Simulation summary

Formula & Symmetry & System & Functional & Remark & Result & experimental value \\
\hline
LuY$_{2}$Mg$_{3}$N$_{3}$O$_{3}$ & C2/m & - & DFT-HSE06 & - & calculated smallest direct gap 2.159 eV; hole mass (harmonic mean over directions) 0.351 m_e & - \\
silver pyrosilicate (Ag$_{6}$Si$_{2}$O$_{7}$) & C2/m & - & DFT-r2SCAN & - & calculated smallest direct gap 0.512 eV & - \\
cubic Pb2ScNbO6 & Fm-3m & - & DFT-HSE06 & - & calculated smallest direct gap 3.666 eV & Pb2ScNbO6 (alloy, Pm-3m): band gap = 3.2 eV (optical absorption edge) \\
ordered Ge$_{2}$ZnO$_{2}$Br$_{1.5}$Cl$_{0.5}$ & P1 & under an applied pressure of 4 GPa & r2SCANh & - & calculated smallest direct gap 3.167 eV & - \\
scheelite-type barium molybdate & I4$_{1}$/a & [100] axis strained uniaxially by -1.5% & DFT-HSE06 & - & calculated smallest direct gap 5.702 eV; hole mass (harmonic mean over directions) 3.228 m_e; energy relative to the unstrained cell 0.730 meV/atom; uniaxial stress, positive in tension -0.808 GPa & unstrained BaMoO4 (I41/a): band gap = 4.43 eV (Urbach fit of absorption edge) \\
InCdLiSe$_{3}$ & Cm & (010) in-plane biaxial strain of +3% & rSCAN & - & calculated smallest direct gap 1.331 eV & - \\
MgBaS$_{2}$ & Pmmn & - & HSEsol & - & calculated smallest direct gap 3.128 eV & - \\
bcc sulfur hexafluoride & Im$\bar{3}$m & under an applied pressure of 6 GPa & HSE06+D3 & - & calculated smallest direct gap 9.527 eV & - \\
C$_{3}$H$_{12}$GaN & R3m & - & PBEsol+D3(BJ) & - & calculated smallest direct gap 5.563 eV & - \\
AuSr$_{2}$LiO$_{4}$ & P4/mmm & - & GW (G0W0 from LDA) & - & calculated smallest direct gap 3.189 eV & - \\
Ag2SiS3 & Cmc21 & - & DFT-HSE06 & - & calculated smallest direct gap 2.895 eV & - \\
ZnAu$_{2}$GeSe$_{4}$ & Pmn2$_{1}$ & - & TASK & - & calculated smallest direct gap 1.336 eV & - \\
strontium nitride hydride (Sr$_{2}$NH) & Fd$\bar{3}$m & - & OFR2 & - & calculated smallest direct gap 1.719 eV & - \\
FeTeSe & P2/m & - & LAK & doubtful: the gap is so narrow that the bands may be crossed or inverted & calculated smallest direct gap 0.462 eV & - \\
tetragonal Cs$_{4}$TaNb$_{3}$N$_{8}$ & P$\bar{4}$, No. 81 & - & B3LYP & - & calculated smallest direct gap 3.198 eV & - \\
hcp argon & - & under an applied pressure of 4 GPa & r2SCAN+D3(BJ) & - & calculated smallest direct gap 10.18 eV & Ar (Fm-3m) at ambient pressure: band gap = 14.2 eV (exciton series limit in absorption and reflection) \\
beryllium telluride (BeTe) & P4$_{2}$/mnm & - & rMS-RPBEl & - & calculated smallest direct gap 2.465 eV & BeTe (F-43m): smallest direct gap = 4.1 eV (298 K) \\
chalcopyrite silver gallium sulfide & - & - & DFT-HSE06 & - & calculated smallest direct gap 2.274 eV; hole mass (harmonic mean over directions) 0.564 m_e & band gap = 2.7 eV (chalcopyrite, 298 K) \\
RaLi$_{2}$SiSe$_{4}$ & I$\bar{4}$2m & - & DFT-HSE06 & - & calculated smallest direct gap 2.998 eV; hole mass (harmonic mean over directions) 0.782 m_e & - \\
Sc$_{4}$Ba$_{3}$O$_{9}$ & R$\bar{3}$ & - & evGW0@r2SCAN & - & calculated smallest direct gap 5.777 eV & - \\
C10H10Br2O2 & Cc & - & HSE06+D3 & - & calculated smallest direct gap 2.814 eV; hole mass (harmonic mean over directions) 3.213 m_e & - \\
Te$_{2}$AsPCl$_{2}$ & Cm & - & HSE06+D3(BJ) & - & calculated smallest direct gap 1.268 eV; hole mass (harmonic mean over directions) 0.673 m_e; shear modulus (Hill average) 20.27 GPa; Young's modulus (Hill average) 48.16 GPa; Poisson's ratio (Hill average) 0.188 & - \\
SbInO3 & Pnma & - & DFT-PBEsol & - & calculated smallest direct gap 1.840 eV & - \\
Cd3Y2O6 & R3m & - & evGW0@r2SCAN & - & calculated smallest direct gap 2.147 eV & - \\